DFT results

ordered ZnS$_{0.5}$Se$_{0.5}$ (P-4m2, No. 115) | PBEsol (remark: doubtful: it includes the strain energy of another functional's geometry) | energy relative to the P3m1 structure: -6.07 meV/atom
AgAlSTe (R3m) | PBEsol | calculated band gap: 0.00 eV
GaB$_{5}$P$_{3}$As$_{3}$ (P3m1, No. 156) | PBEsol | bulk modulus: 130 GPa
YSc$_{2}$InN$_{4}$ (I-4m2, No. 119), +1.5% biaxial strain in the (001) plane | r²SCAN | energy relative to the unstrained cell: 6.100 meV/atom | mean in-plane stress, positive in tension: 5.003 GPa
WMoSeTe2S (P3m1), +1.5% biaxial strain in the (0001) plane | LDA (remark: doubtful: it includes the strain energy of another functional's geometry) | energy relative to the unstrained cell: 18.40 meV/atom
ordered PbS$_{0.75}$Se$_{0.25}$ (Fmmm, No. 69) | optB86b-vdW | calculated band gap: 0.39 eV
La2TiFeO6 (P4/mmm) | LDA (remark: doubtful) | largest spin moment on one atom: 0.837 μB
VSe$_{2}$, 2D sheet | PW91 | density of states within about 0.2 eV of the Fermi level: 0.496 states/eV per atom | spin polarisation near the Fermi level: -10.41 % | largest spin moment on one atom: 0.670 μB
CdCl2-type NiCl$_{2}$ | LDA | calculated band gap: 0.63 eV; vs experimental value: band gap 4.7 eV (single crystal, 100 K, photoconductivity)
SrZrO$_{3}$ (Imma, No. 74) | PBE | lattice constant a: 5.857 Å | lattice constant b: 8.224 Å | lattice constant c: 5.865 Å | density: 5.334 g/cm³ | mean distance to the nearest neighbour: 2.188 Å | shortest distance from Zr to its first shell of neighbours: 2.103 Å; vs experimental value: SrZrO3 (Pnma): density 5.48 g/cm³
PdNi$_{2}$ (P-3m1, No. 164) | PBE | lattice constant a: 2.641 Å | lattice constant c: 6.261 Å | density: 9.824 g/cm³ | mean distance to the nearest neighbour: 2.513 Å
Mg$_{5}$HgSe$_{5}$Te (P3m1, No. 156) | PBEsol | volume: 27.8 Å³ per atom